Computed values

1. CaMnF₆ in R3̄, (0001) biaxial strain, ε = +1.5%: PBEsol maximum atom-resolved spin moment 2.477 μ_B, E_strained − E_unstrained 0.221 meV atom⁻¹, half-trace of the in-plane stress tensor (compression negative) 0.165 GPa
2. A15 elemental iron in Pm3̄n, (001)-plane biaxial strain: +2.4%, cell clamped out of plane: PBEsol+SOC (remark: doubtful: the result may owe much to the strain of another method's geometry) maximum atom-resolved spin moment 2.523 μ_B; vs experimental value: unstrained Fe (γ (fcc)): ordered moment 0.7 μB (for Fe, precipitates in fcc copper, 1.5-4.6 K, neutron diffraction)
3. CaCoPtO₆ in P312, at the lattice parameters of CaIrPtO₆: PBEsol (remark: doubtful: two programs disagree under PBEsol) maximum atom-resolved spin moment 1.057 μ_B
4. VCl2 in C2/m: rVV10 maximum atom-resolved spin moment 2.464 μ_B
5. Ce₂O₂S in P3̄m1: HSE06 maximum atom-resolved spin moment 0.913 μ_B
6. VMoSSe₃ in P3m1: r2SCAN+D3(BJ) maximum atom-resolved spin moment 1.067 μ_B
7. double perovskite LiLa₂RuO₆: PBEsol+SOC (remark: not the ground state) maximum atom-resolved spin moment 1.862 μ_B, magnitude of the largest atomic orbital magnetic moment 0.023 μ_B; vs experimental value: ordered moment 2.2 μB (for Ru, give or take 0.2, by neutron diffraction)
8. ScTiAu2 in Pmma: PBEsol (remark: doubtful) maximum atom-resolved spin moment 0.349 μ_B
9. CoAs₂O₆ in P3̄1m: EV93 (remark: not the ground state) maximum atom-resolved spin moment 2.684 μ_B; vs experimental value: ordered moment 2.66 μB (for Co, low-temperature neutron powder diffraction)
10. wolframite-type nickel(II) molybdate, -2.4% strain applied along the [100] axis: HSE06 (remark: not the ground state) maximum atom-resolved spin moment 1.741 μ_B, E_strained − E_unstrained 3.253 meV atom⁻¹, uniaxial stress σ (positive in tension) -4.067 GPa; vs experimental value: unstrained NiMoO4 (C2/m): ordered moment 1.45 μB (for Ni, 1.5 K, neutron powder diffraction)
11. Gd3CsNa2S6 in C2/m: v2-sregTM maximum atom-resolved spin moment 6.793 μ_B
12. delafossite copper(I) ferrite in R3̄m: r²SCAN maximum atom-resolved spin moment 4.042 μ_B; vs experimental value: ordered moment 4.4 μB (delafosite, for Fe)
13. MoCdInF₆ in P312: LDA (remark: doubtful: it relaxed to a cell whose proportions differ from the given one's by over 8%) maximum atom-resolved spin moment 2.381 μ_B
14. Ba₂CuNiO₄ in C2/m, (001) biaxial strain, ε = -2%: optB88-vdW maximum atom-resolved spin moment 0.445 μ_B
15. HfVI₆ in C2/m, (0001)-plane biaxial strain: +1.5%, cell clamped out of plane: HSE06+D3(BJ) maximum atom-resolved spin moment 2.582 μ_B
16. Ag2MnGeS4 in I-4: PBEsol maximum atom-resolved spin moment 3.984 μ_B
17. EuSc₂O₄I in P4/mmm: LDA+U maximum atom-resolved spin moment 5.955 μ_B
18. CuBi₂MnO₆ in C2/m: PBEsol (remark: not the ground state) maximum atom-resolved spin moment 2.487 μ_B
19. ZnRh₂ in Fd3̄m, at the lattice parameters of MgRh₂: LDA maximum atom-resolved spin moment 0.000 μ_B
20. MnZn₂CoSe₄ in P4̄2m, +1.5% axial strain along [001] at fixed cross-section: TM maximum atom-resolved spin moment 4.144 μ_B
21. WHfVO₆ in P312: HISS (remark: not the ground state) maximum atom-resolved spin moment 2.333 μ_B
22. ilmenite-type nickel titanium oxide, +4.5% axial strain along [11̄00] at fixed cross-section: r2SCAN+rVV10 (remark: not the ground state) maximum atom-resolved spin moment 1.667 μ_B, E_strained − E_unstrained 21.16 meV atom⁻¹, uniaxial stress σ (positive in tension) 14.65 GPa; vs experimental value: unstrained NiTiO3 (R-3): ordered moment 2.3 μB (for Ni, neutron diffraction)
23. K₃LaTb₂S₆ in C2/m: HSE06 maximum atom-resolved spin moment 5.900 μ_B
24. copper metastannate in Pmma: HISS maximum atom-resolved spin moment 0.823 μ_B